With PBEsol, we obtain for tetragonal Ga2AlSb3 (No. 119) (-3% (001) biaxial strain) a lowest optical-branch frequency at the BZ center (negative for an imaginary mode) of 47.94 cm⁻¹. With r²SCAN, we obtain for rhombohedral NaVO2 (No. 166) (remark: not the ground state) a largest single-site spin moment (m_max) of 1.834 Bohr magnetons. Experimentally, NaVO2 (C2/m) has an ordered moment of 0.98 μB (powder, for V). With GLLB-SC, we obtain for trigonal ordered ZnS0.625Se0.375 (No. 156) a directional harmonic mean hole mass ⟨1/mh*⟩⁻¹ of 0.459 mₑ. With LAK, we obtain for rhombohedral Pb3Si3N8 (No. 166) (remark: doubtful: the gap is so narrow that the bands may be inverted) a me* of 0.13 mₑ. Calculations on orthorhombic Fe4Pd (No. 69) (in the Fe4Ni lattice) with PBEsol yield a magnetization M of 1.79 μB/atom. Calculations on monoclinic Na2CuF4 (No. 14) (uniaxially strained by +3% along [010]) with PBE+D4 yield a magnetization M of 0.14 μB/atom. With RPBE, we obtain for trigonal Cs2BaHfS4 (No. 164) a V/N of 32.5 Å³/atom. Calculations on monoclinic IrNi3Ge2Si2 (No. 6) (+4.5% (100) biaxial strain) with PET-OMat-S (machine-learned potential) yield a total energy per atom referenced to zero strain of 29.05 meV per atom and a mean in-plane stress (negative in compression) of 7.225 GPa. With LDA, we obtain for rhombohedral ordered Mg0.5Zn0.5SnO3 (No. 146) a V/N of 11.2 Å³/atom. With PBEsol, we obtain for tetragonal GaPO4 (No. 82) a bulk modulus B of 27 GPa. Calculations on trigonal In6NP3Sb2 (No. 156) (uniaxially strained by -0.8% along [1-100]) with PBE yield a V/N of 27.6 Å³/atom. With PBEsol, we obtain for orthorhombic ordered Ba0.5Sr0.5TiO3 (No. 25) (uniaxially strained by +1.5% along [100]) a me* of 0.58 mₑ. With rVV10, we obtain for monoclinic InAlNSb (No. 8) a length of lattice vector a of 17.95 Å, a b-axis lattice constant of 3.269 Å, a unit-cell parameter c of 5.886 Å, a density ρ of 5.430 g/cc, an avg. NN distance rNN of 2.198 Å and a lattice parameter β (conventional cell) of 100.6 deg. Calculations on trigonal Cd3SSe2 (No. 156) with HSE06@PBE yield a calculated smallest direct gap of 1.340 eV. With LDA, we obtain for orthorhombic GeSi2O6 (No. 21) (-0.75% (001) biaxial strain) a V/N of 14.0 Å³/atom. With PET-OMat-S (machine-learned potential), we obtain for Fe2Co3PdNi2 (Pmm2) a formation enthalpy of -0.02 eV per atom.